Calculated properties

ordered Cd0.5Zn0.5Se0.5Te0.5 in I2_12_12_1 (under 2 GPa pressure) was studied in CHGNet 0.3.0+D3(BJ) (machine-learned potential) (remark: doubtful: it relaxed to a cell whose proportions differ from the given one's by over 8%), where its volume equals 27.0 Å3/atom.
Within r²SCAN, Au1 Cu3 I4 in P-43m is found to have a volume of 28.9 Å3/atom.
zinc-blende GaAs in F-43m was studied in PET-OMat-S (machine-learned potential), where its volume equals 23.8 Å3/atom. In experiments on GaAs (F-43m), the volume is 22.59 Å³/atom (diffraction).
Al2 Ba1 Mg6 in P4/mmm was studied in vdW-DF-cx, where its volume equals 25.2 Å3/atom.